Simulation summary

r2SCAN gives GaAg₂Ni₃ (space group Cmmm) a volume of 13.2 Å³/atom.
PET-OMat-S (machine-learned potential) gives AuScCa (space group P6̄2m) (remark: doubtful: it relaxed to a cell whose proportions differ from the given one's by over 8%) a volume of 25.2 Å³/atom.
HSE06+D3 predicts that CH₂N₄ (space group P1) has a volume of 10.5 Å³/atom.
CHGNet 0.3.0 (machine-learned potential) gives Ni₅Mn₄ (space group I4/mmm) ((001) plane strained biaxially by -1.5%) (remark: not the ground state) a volume of 11.7 Å³/atom.
r2SCAN+D4 gives demicheleite-(I) (BiSI) a volume of 31.4 Å³/atom. Experiment gives BiSI (Pnma) a volume of 29.62 Å³/atom (diffraction).
rev-vdW-DF2 gives HfSe₃ (space group P2₁/m) (-1% [100] uniaxial strain) a volume of 23.2 Å³/atom.
MACE-MPA-0 (machine-learned potential) gives L12 Pd₃Ti ((111) plane strained biaxially by -2%) a volume of 14.7 Å³/atom. Measurements on unstrained Pd3Ti (Pm-3m) find a volume of 13.94 Å³/atom (diffraction).
PBEsol predicts that tetragonal PdS (+1.2% [100] uniaxial strain) has a volume of 16.9 Å³/atom. Experiment gives unstrained PdS (P42/m) a volume of 17.07 Å³/atom (diffraction).
r2SCAN predicts that NiMnFe₂Ge₈ (space group Immm) (remark: doubtful) has a volume of 17.1 Å³/atom.
PET-OMat-S (machine-learned potential) predicts that TaGeW₂Si₂ (space group Amm2) (at p = 15 GPa) has a volume of 14.3 Å³/atom.
PET-MAD-S 1.6 (machine-learned potential) predicts that ordered SrPd₂As₁.₅Sb₀.₅ (space group P4̄m2) has a volume of 20.7 Å³/atom.
mBEEF predicts that ordered InP₀.₂Sb₀.₈ (space group I4̄) (at p = 3 GPa) has a volume of 31.1 Å³/atom.
PBEsol predicts that AlCr₂Ta₂C₃ (space group P6₃/mmc) ((0001) plane strained biaxially by +0.5%) has a volume of 11.3 Å³/atom.
PBEsol predicts that Fe3Co3Pd2 (space group P4mm) (at 9 GPa) has a volume of 11.5 Å³/atom.
r2SCAN gives PbAu₃La₄ (space group Pmm2) a volume of 29.4 Å³/atom.
PET-MAD-S 1.6 (machine-learned potential) predicts that GeSe₂ (space group I4̄2d) (at p = 2 GPa) has a volume of 25.5 Å³/atom.
OFR2 predicts that Ga3Al5N7Sb (space group P3m1) has a volume of 12.8 Å³/atom.
PET-MAD-S 1.6 (machine-learned potential) predicts that Cu₅Pt₃ (space group Cmmm) has a volume of 13.1 Å³/atom.
EAM (force field) gives Al₅Co₂Ta (space group I4/mmm) (at p = 3 GPa) (remark: doubtful: it relaxed to a cell whose proportions differ from the given one's by over 8%) a volume of 14.8 Å³/atom.
PET-OMAD-S (machine-learned potential) predicts that AuMo₄GeC₂ (space group P6̄m2) (-0.8% [112̄0] uniaxial strain) has a volume of 13.3 Å³/atom.
SevenNet-l3i5 (machine-learned potential) predicts that RuGe₃O₈ (space group Immm) has a volume of 10.1 Å³/atom.
EAM (force field) gives NiCu2 (space group P-3m1) a volume of 11.5 Å³/atom.
r2SCAN gives SnV (space group P6/mmm) ((101̄0) plane strained biaxially by -2%) a volume of 19.2 Å³/atom.
PET-OMAD-S (machine-learned potential) gives BiGa₂Ag₃Se₆ (space group C2/m) a volume of 21.0 Å³/atom.